formula; space group; system; lab value; functional; result
Co2PtNiGe8; C2/m; -; -; DFT (LDA); density of states within about 0.4 eV of the Fermi energy 0.343 states/eV per atom
hexagonal tantalum aluminum carbide (Ta₃AlC₂); P6₃/mmc, no. 194; -; volume = 13.18 Å³/atom (293 K, diffraction); DFT (LDA); cell volume per atom 13 A^3/atom
MgCd2HgO4; R3m; -; -; DFT (PBEsol); "mass density 6.911 g cm⁻³; average distance from each atom to its closest neighbor 2.109 Å; a 3.471 Å; c lattice constant 35.49 Å; avg. NN distance at the Hg site (4 neighbors) 2.245 Å"
HfCo2NiSi4; Pm; on the lattice of HfCo2PdSi4; -; DFT (PBE); "average distance from each atom to its closest neighbor 2.379 Å; avg. NN distance at the Ni site (13 neighbors) 2.830 Å"